Simulation summary

r2SCAN+SOC gives chalcopyrite AgInSe2 a formation energy of -0.54 eV/atom. As measured, it has a formation enthalpy of -241.8 kJ/mol.

DFT-PBEsol predicts that Cd2GaBiO6 (R3) has a formation energy of -1.21 eV/atom.

DFT-PBEsol gives Mg2S3TeZn2 (#8) a formation energy of -0.94 eV/atom.

DFT-PBEsol gives CuOTeY (#129) a formation energy of -1.89 eV/atom.

DFT-PBEsol predicts that InAlPAs (P-4m2) has a formation energy of -0.34 eV/atom.

PBEsol+D3(BJ) gives Ga2SSe2 (#8) (remark: doubtful: it includes the strain energy of another functional's geometry) a formation energy of -0.60 eV/atom.

r2SCAN+rVV10 gives Cd7MgSSe7 (#156) a formation energy of -0.82 eV/atom.

DFT-PBEsol gives RbBC (P63/mmc) a formation energy of 0.40 eV/atom.

DFT-PBEsol gives MoSe4Sr (#88) a formation energy of -0.71 eV/atom.

DFT-PBEsol predicts that CoSi (#194) has a formation energy of -0.46 eV/atom. Experiment gives CoSi (P213) a formation enthalpy of -100 kJ/mol (298 K).

DFT (LDA) predicts that GeHf4S4Si3 (#121) (remark: doubtful: it includes the strain energy of another functional's geometry) has a formation energy of -1.31 eV/atom.

rMS-RPBEl gives TaAu (Pmmn) a formation energy of -0.16 eV/atom.

r2SCAN+rVV10 gives Ga4MgV2 (#139) a formation energy of -0.22 eV/atom.

DFT-PBEsol gives Al2AsBP2 (#119) a formation energy of -0.22 eV/atom.

rev-vdW-DF2 gives AuCuI4RbTl (#5) a formation energy of -0.79 eV/atom.

DFT (LDA) predicts that NTi2 (#162) has a formation energy of -1.60 eV/atom. Experimentally, NTi2 (P42/mnm) has a formation enthalpy of -397.4 kJ/mol (handbook value quoted as experimental).

DFT-PBEsol gives BeHMgSb (#156) a formation energy of -0.08 eV/atom.

r2SCAN+D3(BJ) predicts that Br6TiV (#162) has a formation energy of -1.53 eV/atom.

mBEEF gives LaOsSi3 (#107) a formation energy of -0.57 eV/atom.

DFT (LDA) gives GaIr (#62) (remark: doubtful: it includes the strain energy of another functional's geometry) a formation energy of -0.26 eV/atom. In experiments on GaIr (Pm-3m), the formation enthalpy is -86.6 kJ/mol, or -0.4488 eV/atom (298 K, direct synthesis calorimetry).

DFT (LDA) predicts that C2SiZr (#156) has a formation energy of -0.01 eV/atom.

DFT (r2SCAN) predicts that P4SiSnZn2 (#82) has a formation energy of -0.33 eV/atom.

MACE-MPA-0 (machine-learned potential) predicts that BrCs2INa2Se (#107) has a formation energy of -1.39 eV/atom.

optB88-vdW gives Cu2GeLa2Si (#99) a formation energy of -0.56 eV/atom.

rVV10 predicts that SnZn4Se4Te (R3m) has a formation energy of -0.40 eV/atom.

BEEF-vdW gives Nb2ScZn (#123) a formation energy of 0.02 eV/atom.

DFT-PBEsol predicts that Hf4Nb4Ni3Pd (I4mm) has a formation energy of -0.26 eV/atom.

DFT (LDA) predicts that Al3Bi2Ga2P3 (#44) (remark: doubtful: it includes the strain energy of another functional's geometry) has a formation energy of -0.19 eV/atom.

MACE-MPA-0 (machine-learned potential) predicts that ordered In0.5Al0.5Sb (#59) has a formation energy of 0.05 eV/atom.

r2SCAN+SOC gives BiPZn (#24) a formation energy of 0.05 eV/atom.

DFT-PBEsol predicts that TiSiC2 (P3m1) has a formation energy of -0.11 eV/atom.

PET-OMat-S (machine-learned potential) predicts that Na2Pt3Se4 (#69) (remark: doubtful: it relaxed to a cell whose proportions differ from the given one's by over 8%) has a formation energy of -0.54 eV/atom.